Simulation summary

At the MS-B86bl level, MgSrCu2 (space group P63/mmc) (in the MgLaCu2 lattice) shows a calculated band gap of 0.00 eV.
According to HISS, Ga7P6Sb (space group R3m) has a calculated band gap of 0.83 eV.
At the DFT (r2SCAN) level, Ga2AlAs3 (space group I-4m2) (at p = 1.5 GPa) shows a calculated band gap of 1.50 eV.
According to DFT (PBEsol), TaPd2Al (space group P4/mmm) (+1% (001) biaxial strain) has a calculated band gap of 0.00 eV.
According to hybrid DFT (HSE06), GaAl2N3 (space group Immm) (+1.5% (010) biaxial strain) has a calculated band gap of 3.96 eV. As measured, GaAl2N3 (alloy, P63mc) has a band gap of 4.87 eV (film, optical transmittance and reflectance).
At the GLLB-SC level, MgAs2 (space group I4122) shows a calculated band gap of 1.63 eV.
At the SCAN level, Y2Sc2SeS3 (space group Pm) shows a calculated band gap of 0.00 eV.
At the hybrid DFT (HSE06) level, Ga2AlSb3 (space group Pmm2) shows a calculated band gap of 1.03 eV.
At the DFT (PBEsol) level, AlN (space group R3m) (+0.8% uniaxial strain along [0001]) shows a calculated band gap of 3.73 eV. As measured, unstrained AlN (hexagonal, P63mc) has a band gap of 6.3 eV.
According to RS-DDH, zincblende cadmium telluride (uniaxial [001] strain of +1%) has a calculated band gap of 1.28 eV. When unstrained CdTe (β, F-43m) is measured, the band gap is 1.44 eV (300 K).
According to SOGGA11-X, Al3P2As (space group Pmn21) has a calculated band gap of 3.75 eV.
According to hybrid DFT (HSE06), Ti2ZrVGe2 (space group P-4m2) (-1% (001) biaxial strain) has a calculated band gap of 0.00 eV.